IrRhS3 [R-3] (temperature: 300, grain: 20) was studied in r²SCAN+rVV10, where its largest eigenvalue of κ_lat (r2SCAN, phonon BTE, T = 300 K) equals 24.67 W/m-K, its isotope-pure κph at room temperature, averaged over directions (BTE, r2SCAN) equals 24.76 W/m-K, its τ_4ph⁻¹/τ_tot⁻¹ for heat-carrying modes (r2SCAN-BTE, T = 300 K) equals 2.1 %, its r2SCAN BTE mean free path Λ50 at 50% thermal conductivity accumulation at room temperature equals 155.9 nm, its lattice contribution to the thermal conductivity along a at room temperature (Boltzmann transport, r2SCAN functional) equals 24.35 W/m-K and its phonon thermal conductivity along b at room temperature from r²SCAN Boltzmann transport calculations equals 24.35 W/m-K. Cr3Ga [Fm-3m] was studied in r2SCAN meta-GGA, where its magnetic moment per atom equals 0.74 μ_B/atom. BaCeN2 [Cm] was studied in r2SCAN meta-GGA, where its formation enthalpy equals -1.24 eV per atom. Li2Te [P4/nmm] was studied in HSE06 hybrid DFT, where its volume equals 21.2 A^3/atom. Experimentally, Li2Te (Fm-3m) has a volume of 22.93 Å³/atom (diffraction). Within an independent-particle absorption spectrum (r²SCAN, shifted to HSE06's gap), La2AcRhO7 [Cmcm] (remark: by direct transitions alone, 0.24 eV above the indirect gap) is found to have a photon energy at which the absorption coefficient reaches 1 μm⁻¹ of 1.21 eV. Within r2SCAN meta-GGA, ZrMoGe [Cmce] is found to have a magnetic moment per atom of 0.00 μ_B/atom. Within r²SCAN+rVV10, the (110) surface of GeO3Tl [Pm-3m] (remark: perhaps lowered by a distortion) is found to have a specific surface energy of 0.83 J m⁻². Within r2SCAN meta-GGA, CCdSc3 [Pm-3m] (remark: the magnetic order is undecided) is found to have a largest site-resolved magnetic moment of 0.11 μ_B, a magnetisation μ0M of 0.10 T and an absolute value of the spin polarization at EF of 50 %. Within r2SCAN meta-GGA, Co2Cr3NSi [Fd-3m] is found to have a volume of 10.6 A^3/atom. SrCN2 [Pnnm] was studied in DD-r²SCANH with spin-orbit coupling, where its bandgap difference (lowest direct − fundamental, DD-r2SCANH) equals 0.70 eV. graphane (CH) [P-3m1] was studied in r²SCAN+rVV10, where its magnetic moment per atom equals 0.00 μ_B/atom. rutile O2Re was studied in r2SCAN meta-GGA, where its formation enthalpy equals -1.51 eV per atom. As measured, O2Re (phase not stated) has a formation enthalpy of -451.76 kJ/mol (298 K). Within r2SCAN meta-GGA, the (11-20) surface of Ge5O12Sn [P-31m] is found to have a specific surface energy of 1.31 J m⁻². LiLuMg18S4Se16 [P4/mmm] was studied in r²SCAN with independent particles and G0W0's gap, at long wavelengths, where its long-wavelength birefringence in the independent-particle approximation equals 0.000 and its long-wavelength refractive index (IPA) equals 2.28. S2Se2VW [P-6m2] was studied in r²SCAN+rVV10, where its formation enthalpy equals -0.86 eV per atom. Within HSEsol, Ag3Ge2Sb6Sn3 [I-43m] is found to have a calculated min. direct gap of 1.21 eV, a calculated band gap with SOC of 0.92 eV, a crystal density of 6.53 g/cc and a decomposition energy ΔEd (compound minus competing phases) of 94 meV/atom.